chalcopyrite CdSnP2 (I-42d, No. 122), (100) surface plane by r2SCAN → surface energy σ 0.72 J/m²
CrB-type ZrAl (Cmcm, No. 63) by r2SCAN → mean atomic volume 19.6 Å³/atom
Hf4CN (I4_1md, No. 109) by r2SCAN → computed Eg 0.00 eV
Mg3ZnSe4 (P-43m, No. 215), temperature: 300 by HSE06 → largest principal value of the lattice thermal conductivity tensor at 300 K (HSE06, phonon BTE) 15.97 W/(m·K), Tr(κL)/3 of the isotope-pure crystal at 300 K from the phonon Boltzmann equation with HSE06 17.04 W/(m·K), four-phonon scattering fraction for heat-carrying phonons at 300 K (BTE, HSE06) 14.5 %, mean free path above which phonons carry half of the heat at 300 K (Boltzmann transport, HSE06) 127.2 nm, κph(300 K) along a from HSE06 Boltzmann transport calculations 15.97 W/(m·K), BTE-calculated LTC along the b axis at 300 K using HSE06 15.97 W/(m·K)
CsRuSe2 (C2/c, No. 15) by r2SCAN → calculated density 5.01 g/cm^3, energy above the convex hull of competing phases 47 meV atom⁻¹, cohesive energy per atom 3.74 eV per atom
A15 Mo3Pt (Pm-3n, No. 223), (321) surface plane by r2SCAN → surface energy σ 2.89 J/m²
NaPdPS4 (I4/mcm, No. 140) by HSE06 → computed lowest direct bandgap 2.54 eV
Mg2Sn3O8 (P4332) by r2SCAN → enthalpy of formation -2.16 eV per atom
BeZnGe2Sb4 (I-42m) by HSEsol → calculated density 5.63 g/cm^3, energy above the convex hull of competing phases 27 meV atom⁻¹
Ca4IrO6 (R-3c, No. 167), (10-10) surface plane by r2SCAN → surface energy σ 1.15 J/m²
Zr2TiC3 (Immm, No. 71) by r2SCAN → B0 236 GPa
AgAlCl4 (I-4, No. 82) by r²SCAN+rVV10 → enthalpy of formation -1.45 eV per atom
Cd4Se3S (Pmn2_1, No. 31), temperature: 300, mass of: S, mass: 79.0 by Boltzmann equation in r²SCAN+rVV10, with S's mass set to 79 → average lattice thermal conductivity at 300 K (BTE, r2SCAN) with the atomic mass of one element changed 4.73 W/(m·K), largest eigenvalue of κ_lat (r2SCAN, phonon BTE, T = 300 K, one element's mass altered) 4.98 W/(m·K), lowest directional κL at 300 K (r2SCAN, phonon BTE, mass of one element altered) 4.46 W/(m·K), ratio of κph along the most conductive direction to that along the least conductive at 300 K with one element assigned a different mass (Boltzmann transport, r²SCAN meta-GGA) 1.12, isotopically pure average lattice thermal conductivity at 300 K (r2SCAN, BTE, one element's mass changed) 4.80 W/(m·K), mean relative phonon linewidth at 300 K (BTE, r2SCAN, one element's mass changed) 2.60 %
YZr3N4 (Cmmm, No. 65) by PBEsol → phonon contribution to the resistivity at T = 300 K along the best-conducting axis 13.88 μΩ cm, electrical resistivity anisotropy ratio (max/min) 1.04, electron-phonon resistivity at 77 K in the Ziman approximation 1.09 μΩ cm, temperature coefficient of the phonon-limited resistivity at 300 K 0.447 % per K, τ_Drude(300 K) 7.2 fs, plasma frequency (PBEsol) 6.88 eV
Fe2TiGa (Fm-3m) by r2SCAN → mean atomic volume 13.2 Å³/atom [observed: volume = 12.54 Å³/atom (diffraction)]
HfZr3N4 (R-3m, No. 166), (01-15) surface plane by r2SCAN → surface energy σ 1.95 J/m²
BiTaO4 (P-1, No. 2) by r2SCAN → B0 102 GPa
ZnTiNb2O8 (C2/c, No. 15) by r2SCAN → enthalpy of formation -2.81 eV per atom
CaAs3 (P-1, No. 2) by r2SCAN → B0 46 GPa
CuCrSnS4 (Imma, No. 74) by r²SCAN with the gap of HSE06, with independent particles → optical constant k of the film at 248 nm 1.41, refractive index n of the film at 248 nm 2.68
Bi3AsS3 (P2_1/m, No. 11) by HSE06 → computed lowest direct bandgap 0.75 eV
Sc5Pd4Si6 (Immm, No. 71) by PBEsol → phonon contribution to the resistivity at T = 300 K along the best-conducting axis 29.42 μΩ cm, electrical resistivity anisotropy ratio (max/min) 3.65, electron-phonon resistivity at 77 K in the Ziman approximation 5.66 μΩ cm, temperature coefficient of the phonon-limited resistivity at 300 K 0.392 % per K, τ_Drude(300 K) 20.2 fs, plasma frequency (PBEsol) 2.18 eV
Cs2GeTe3 (C2/m, No. 12) by HSE06 → computed lowest direct bandgap 1.53 eV
Tm3Sb (P4_2/n, No. 86) by r2SCAN → B0 64 GPa
NiCr2S4 (C2/m, No. 12) by r2SCAN → enthalpy of formation -0.89 eV per atom
Zr4Fe4Si7 (I4/mmm), (110) surface by r2SCAN → surface energy σ 2.19 J/m²
Be2PN3 (Cmc2_1, No. 36) by r²SCAN's bands fitted to HSE06's (with spin-orbit coupling) → input bandgap (HSE06+SOC) 6.33 eV
CuIn3P2Te2 (P-4m2, No. 115) by r²SCAN+rVV10 → calculated density 5.46 g/cm^3, energy above the convex hull of competing phases 12 meV atom⁻¹, cohesive energy per atom 3.35 eV per atom
BaMgSi (Pnma) by Boltzmann equation in the hybrid HSE06 → relative coherence contribution to the lattice thermal conductivity at 300 K (BTE, HSE06) 5.73 %, max-to-min anisotropy ratio of the phonon thermal conductivity at 300 K from HSE06 BTE calculations 1.84, lattice contribution to the thermal conductivity at 300 K, minimized over direction (Boltzmann equation, HSE06 hybrid functional) 1.79 W/(m·K), average phonon broadening relative to mode frequency at 300 K from the BTE with the HSE06 hybrid functional 2.11 %, orientation-averaged phonon thermal conductivity at 300 K calculated with the HSE06 hybrid functional 2.6 W/(m·K)
Ca3CrS5 (P63/mcm), (10-11) surface by r2SCAN (remark: perhaps lowered by a distortion) → surface energy σ 0.60 J/m²
Sc5Si2Sb2 (Cmce, No. 64) by r²SCAN+rVV10 → electric field gradient Vzz at the Sb site -3.17 10²¹ V/m², EFG asymmetry parameter η at Sb 0.80, highest nuclear quadrupole resonance frequency of ¹²¹Sb 11.4 MHz
Li2HgBi (I4/mmm, No. 139), (101) surface plane by r²SCAN+rVV10 → surface energy σ 0.58 J/m²